First-principles data

Task: estimate the DFT-LDA result for ordered Hf0.5Ti0.5Se2 (C2/c, #15).
Answer: DOS within ~0.4 eV of EF 0.303 states/eV per atom

Q: What does HISS+SOC give for ordered Cs0.75Rb1.25Se (Pm, #6)?
A: The calculated minimum direct band gap is 2.859 eV and the reciprocal of the direction-averaged inverse hole effective mass is 2.189 m_e.

Q: What does HSE06 hybrid DFT give for Ca2FeCo3Si2P2 (C2) (-2.4% biaxial strain in the (001) plane)?
A: The DOS within ~0.2 eV of EF is 0.235 states/eV per atom, the strain energy is 16.14 meV per atom and the average in-plane stress (σxx + σyy)/2 (tensile > 0) is -8.094 GPa.

Measurements on unstrained NaAlSe2 (C2/c) find a volume of 24.88 Å³/atom (diffraction).
Q: What does r2SCAN meta-GGA give for NaAlSe2 (C2, #5) ([010] axis strained uniaxially by -1.2%)?
A: The cell volume per atom is 37 Å³ per atom.

Q: What does WC give for Nb6SbAl (Pm-3)?
A: The calculated VBM–CBM gap is 0.0 eV.

Task: estimate the LDA+SOC result for WTiMoS6 (P3m1, #156).
Answer: DOS within ~0.2 eV of EF 0.195 states/eV per atom

Q: What does LDA+SOC give for L12 Cu3Al (Pm-3m)?
A: The DOS within ~0.4 eV of EF is 0.297 states/eV per atom.

Task: estimate the DFT (PBEsol) result for Sr2CuInO3S (P4/nmm, #129).
Answer: reciprocal of the direction-averaged inverse hole effective mass 0.885 m_e